{"compound": "tetragonal MgSO4", "space_group": "I-4, #82", "system": "uniaxial strain ε = +1% along [001]", "method": "B1WC", "average volume per atom [Å^3/atom]": 17.7, "measured": "unstrained MgSO4 (Pnma): volume = 11.35 Å³/atom (293 K, diffraction)"}
{"compound": "monoclinic SrTiO3", "space_group": "P21/m, #11", "method": "DFT (PBEsol)", "average volume per atom [Å^3/atom]": 16.2, "measured": "SrTiO3 (Pm-3m): volume = 11.85 Å³/atom (diffraction)"}
{"compound": "monoclinic Pb4Hg2Se3Te3", "space_group": "Cm, #8", "method": "DFT (PBEsol)", "remark": "without LO-TO splitting", "highest-frequency Γ mode without LO–TO splitting [cm-1]": 140}
{"compound": "chalcopyrite CuGaSe2", "space_group": "I-42d", "system": "at 1 GPa", "method": "r2SCAN meta-GGA", "K_0 [GPa]": 75, "measured": "CuGaSe2 (chalcopyrite, I-42d) at ambient pressure: bulk modulus = 71 GPa"}
{"compound": "LuNiZn4", "space_group": "P-6m2", "method": "MACE-MPA-0 (machine-learned potential)", "remark": "without LO-TO splitting", "highest-frequency Γ mode without LO–TO splitting [cm-1]": 267}
{"compound": "trigonal Hf3MoAl2", "space_group": "P-3m1, #164", "method": "MACE-MPA-0 (machine-learned potential)", "Voigt–Reuss–Hill shear modulus [GPa]": 69.34, "E_Hill [GPa]": 181.4, "C11 [GPa]": 263.2, "C12 [GPa]": 113.2, "C13 [GPa]": 94.31, "C33 [GPa]": 287.0}
{"compound": "rhombohedral VTa4", "space_group": "R-3m, #166", "method": "HSE06 hybrid DFT", "remark": "doubtful: it includes the strain energy of another functional's geometry", "formation energy [eV per atom]": 0.04}
{"compound": "hexagonal W3Ru5", "space_group": "P-6m2, #187", "method": "DFT (PBEsol)", "electron-phonon resistivity at 300 K [μΩ-cm]": 20.7}
{"compound": "tetragonal Hf2WAu", "space_group": "P4/mmm, #123", "method": "vdW-DF3-opt2", "θ_D from the mean sound velocity [K]": 234.9}
{"compound": "cubic CuBC4N4", "space_group": "P-43m, #215", "system": "uniaxial [001] strain of -4.5%, laterally clamped", "method": "DFT (PBEsol)", "remark": "without LO-TO splitting", "highest-frequency Γ mode without LO–TO splitting [cm-1]": 2305}
{"compound": "Y2O2BrI", "space_group": "P4mm", "method": "MACE-MPA-0+D3(BJ) (machine-learned potential)", "remark": "doubtful: it relaxed to a cell whose proportions differ from the given one's by over 8%", "average volume per atom [Å^3/atom]": 20.8}
{"compound": "triclinic Rb3LuBrCl5", "space_group": "P1, #1", "method": "r2SCAN meta-GGA", "volumetric mass density [g/cc]": 3.254, "average nearest-neighbor distance [Å]": 2.802, "length of lattice vector a [Å]": 7.482, "b [Å]": 7.681, "c-axis lattice parameter [Å]": 8.059, "nearest-neighbor distance averaged over Cl atoms [Å]": 2.583}